Calculated properties

Within DFT (r2SCAN), CoZr2P (space group P21/m) is found to have a C44 of 102 GPa, a C55 of 85.3 GPa, a C66 of 102 GPa, a C15 of -2.8 GPa, a C25 of 5.0 GPa and a C35 of -13.7 GPa.
Au3La3Sb4 (space group I-43d) was studied in hybrid DFT (HSE06), where its calculated direct band gap equals 1.04 eV, its calculated SOC-corrected band gap equals 0.76 eV and its calculated direct band gap with SOC equals 0.91 eV. In experiments on it, the smallest direct gap is 0.7 eV (polycrystal, optical reflectivity) and the band gap is 0.15 eV (polycrystal, optical reflectivity).
ZnCo2V (space group Fm-3m) was studied in DFT (r2SCAN), where its V 3d orbital occupancy per atom equals 4.1, its centroid of the occupied V 3d PDOS (EF = 0) equals -2.48 eV, its Co 3d orbital occupancy per atom equals 7.9, its centroid of the occupied Co 3d PDOS (EF = 0) equals -2.57 eV, its Zn 3d orbital occupancy per atom equals 9.9 and its centroid of the occupied Zn 3d PDOS (EF = 0) equals -7.49 eV.
Within DFT (r2SCAN), Y6As3TeS2 (space group C2/m) is found to have a free-carrier plasma frequency of 4.05 eV, an rms Fermi velocity ⟨v_F²⟩^(1/2) of 6.81 ×10⁵ m/s, a figure of merit ρ0λ of 21.5 ×10⁻¹⁶ Ω m², an ωp,min of 3.57 eV, a maximum plasma energy ħω_p of 4.55 eV and a product of resistivity and electron mean free path along the most favourable axis of 18.4 ×10⁻¹⁶ Ω m².
Ag3RhLa4 (space group P4/mmm) was studied in DFT (r2SCAN), where its ρ_calc equals 7.72 g/cm³.
Sn2ULiS5 (space group Cmc21) was studied in r2SCAN+rVV10, where its largest magnetic moment from the spin density integrated over an atomic sphere equals 1.22 Bohr magnetons and its energy of the lowest competing magnetic order relative to the lowest altermagnetic order equals -7.2 meV per magnetic atom.
Ni5Mg7Y (space group Imm2) was studied in DFT (r2SCAN), where its reflectance at 450 nm equals 55 %, its reflectance at 550 nm equals 53 %, its reflectance at 633 nm equals 60 % and its reflectance at 650 nm equals 61 %.
neodymium orthoantimonate (space group P21/c) was studied in DFT (r2SCAN), where its C11 equals 215 GPa, its C12 equals 99.4 GPa, its C13 equals 89.6 GPa, its C22 equals 303 GPa, its C23 equals 124 GPa and its C33 equals 297 GPa.
NpUSr2S6 (space group P21/c) was studied in r2SCAN+rVV10, where its average volume of strontium atoms by Bader partitioning equals 19.3 Å³, its average volume of uranium atoms by Bader partitioning equals 19.3 Å³, its average volume of neptunium atoms by Bader partitioning equals 19.0 Å³ and its average volume of sulfur atoms by Bader partitioning equals 30.8 Å³.
Within r2SCAN+rVV10, MgCs2I3Br (space group Immm) is found to have a shortest Mg–Br bond length of 2.70 Å, a shortest Mg–I bond length of 2.90 Å and a shortest Cs–I bond length of 3.79 Å.
Within DFT (r2SCAN), Al20V2Eu (space group Fd-3m) is found to have a net magnetization of 0.29 μB/atom.
CoFeGeSi (space group P21) was studied in DFT (r2SCAN), where its electric field gradient Vzz at Ge equals -6.74 ×10²¹ V/m², its (Vxx − Vyy)/Vzz at the Ge site equals 0.43, its magnitude of the Ge quadrupole coupling constant equals 32.0 MHz, its highest zero-field quadrupole resonance frequency of the Ge nuclei equals 5.25 MHz, its electric field gradient Vzz at Si equals -3.63 ×10²¹ V/m² and its (Vxx − Vyy)/Vzz at the Si site equals 0.23.
Within r2SCAN+rVV10, CrNbSe4 (space group P-6m2) is found to have a density of states at the Fermi level of 0.29 per eV per atom.
GdK3Br6 (space group C2) was studied in r2SCAN+rVV10, where its mean atomic volume equals 38.6 A^3/atom.
Within r2SCAN+SOC, C12H10Cl2N2 (space group P-1) is found to have a valence-band spin splitting of 0.00 meV, a valence-band linear Rashba/Dresselhaus spin-splitting coefficient of 0.00 eV Å, a spin splitting of the conduction band of 0.00 meV and a spin-splitting strength α in the conduction band of 0.00 eV Å.
Within r2SCAN+rVV10, SnPa2S6 (space group C2/c) is found to have an average volume of protactinium atoms by Bader partitioning of 19.1 Å³, an average volume of tin atoms by Bader partitioning of 23.6 Å³ and an average volume of sulfur atoms by Bader partitioning of 31.9 Å³.
Within r2SCAN+rVV10, MnCaTe2 (space group P-3m1) is found to have a ΔE_hull of 60 meV atom⁻¹, an energy of cohesion of 3.86 eV/atom, a ρ_calc of 5.16 g/cm³ and a formation energy per atom including spin-orbit coupling of -1.178 eV/atom.
Within DFT (r2SCAN), PuNpCe2P4 (space group P2/m) is found to have a mean atomic volume of 24.8 A^3/atom.
NbHfCAs (space group P-3m1) was studied in DFT (r2SCAN), where its average volume of hafnium atoms by Bader partitioning equals 12.5 Å³, its average volume of niobium atoms by Bader partitioning equals 12.6 Å³, its average volume of carbon atoms by Bader partitioning equals 13.4 Å³ and its average volume of arsenic atoms by Bader partitioning equals 21.6 Å³.
Within r2SCAN+SOC, Nb2SrTl2O7 (space group C2/m) is found to have an electronic band gap at the r2SCAN+SOC level of 1.80 eV.
In7Ga5 (space group Pmm2) was studied in DFT (r2SCAN), where its absorptive part of the interband relative permittivity at 0.5 eV equals 178, its absorptive part of the interband relative permittivity at 0.75 eV equals 76, its absorptive part of the interband relative permittivity at 1 eV equals 50, its absorptive part of the interband relative permittivity at 1.25 eV equals 47, its absorptive part of the interband relative permittivity at 1.5 eV equals 35 and its absorptive part of the interband relative permittivity at 2 eV equals 15.
Within DFT (r2SCAN), Pd2CuIn (space group Pmmn) is found to have a reflectance at 450 nm of 50 %, a reflectance at 550 nm of 57 %, a reflectance at 633 nm of 61 % and a reflectance at 650 nm of 62 %.
Within DFT (r2SCAN), La2Pd4SnSi3 (space group P-4m2) is found to have an average volume of lanthanum atoms by Bader partitioning of 21.2 Å³, an average volume of palladium atoms by Bader partitioning of 20.5 Å³, an average volume of tin atoms by Bader partitioning of 19.9 Å³ and an average volume of silicon atoms by Bader partitioning of 16.6 Å³.
Within r2SCAN+rVV10, C11H9NO4 (space group P21) is found to have a mean Bader charge on carbon atoms of 0.44 e, a mean Bader charge on hydrogen atoms of 0.14 e, a mean Bader charge on oxygen atoms of -1.22 e and a mean Bader charge on nitrogen atoms of -1.26 e.
Within DFT (r2SCAN), CuPt2ScLa (space group I-4m2) is found to have an absorptive part of the interband relative permittivity at 3 eV of 12 and an absorptive part of the interband relative permittivity at 5 eV of 7.9.
Ruthenium-99 Mössbauer spectra of RuLiO2 (space group Pnnm) was studied in DFT (r2SCAN), where its isomeric shift of ruthenium referred to Ru metal equals -0.60 mm/s, its quadrupole coupling eQV_zz at the Ru site equals -0.81 mm/s, its electric field gradient Vzz at Ru equals -10.4 ×10²¹ V/m² and its (Vxx − Vyy)/Vzz at the Ru site equals 0.52.
Within DFT (r2SCAN), ZnIrRhNb (space group F-43m) is found to have a density of states at the Fermi level of 0.62 per eV per atom.
Within r2SCAN+rVV10, SrRa2N2 (space group P-3m1) is found to have a volume-normalized absorption cross section of a small nanosphere in water (400–700 nm) of 14 μm²/μm³ and a volume-normalized absorption cross section of a small nanosphere in water (700–1350 nm) of 4.5 μm²/μm³.
Within DFT (r2SCAN), InSi23 (space group Pm-3n) is found to have a mean Bader charge on indium atoms of 0.54 e and a mean Bader charge on silicon atoms of -0.02 e.
Within r2SCAN+U, Mn2Zn4K2Si4O15 (space group Imm2) is found to have a net magnetization of 0.00 μB/atom.
Cu2Ba3Ge4 (space group C2/m) was studied in DFT (r2SCAN), where its reflectance trough wavelength equals 500 nm and its reflectance at the dip equals 35 %.
HoRhGe (space group Pnma) was studied in DFT (r2SCAN), where its colour parameter L* equals 73, its redness (a*) equals -3, its CIELAB b* (+ yellow, − blue) equals 3 and its CIELAB chroma C* equals 4.